Q: What does r2SCAN give for tetragonal PdAu$_5$Sn$_8$ (I$\bar{4}$)?
A: The average Bader volume per Pd atom is 21.1 Å³, the average Bader volume per Au atom is 25.1 Å³ and the average Bader volume per Sn atom is 21.9 Å³.

Task: estimate the HSE06 result for C6H4BrNO3 (P21/c).
Answer: calculated E$_g$ (direct) 2.26 eV and calculated band-gap energy (incl. SOC) 2.26 eV

Task: estimate the r2SCAN result for HfTiO4 (P1).
Answer: heat of formation -3.54 eV/atom
In experiments on HfTiO4 (orthorhombic alpha-PbO2 type, disordered, Pbcn), the formation enthalpy is -2034 kJ/mol (powder, 298 K, oxide-melt solution calorimetry with tabulated oxide enthalpies).

Task: estimate the r2SCAN+rVV10 result for tetragonal Sr$_2$ScO$_3$Br (P4/nmm).
Answer: shear modulus 43.9 GPa, elastic modulus 107 GPa, Poisson's coefficient ν 0.22, calculated density 4.73 g cm⁻³, bulk modulus B 55.8 GPa and universal elastic anisotropy index 1.0